orthorhombic Na4In2PSb (space group Amm2) | DFT-PBEsol | atomic volume: 25.7 Å3/atom
monoclinic Ba2PbSnSe3S (space group Pm) | DFT-PBEsol | atomic volume: 30.7 Å3/atom
Ge4Si (space group C2/m) | DFT-r2SCAN | atomic volume: 22.2 Å3/atom
monoclinic Cu3Au2Sn intermetallic (space group C2/m), -2% biaxial strain in the (010) plane | DFT (LDA) (remark: doubtful: it relaxed to a cell whose proportions differ from the given one's by over 8%) | atomic volume: 14.8 Å3/atom
monoclinic Na2Cu2ZrTe4 (sodium copper zirconium telluride) (space group C2/m) | DFT-r2SCAN | atomic volume: 25.8 Å3/atom
trigonal Mg4Zn2S3Se3 (space group P3m1) | DFT-r2SCAN | atomic volume: 23.3 Å3/atom
rhombohedral MgB2GeO6 (space group R-3), +1.5% biaxial strain in the (11-20) plane | MACE-MPA-0 (machine-learned potential) | atomic volume: 9.2 Å3/atom
orthorhombic TiSe2 (titanium diselenide) (space group Pbcn) | DFT-PBEsol | atomic volume: 21.0 Å3/atom; vs measured: TiSe2 (P-3m1): volume 21.60 Å³/atom (diffraction)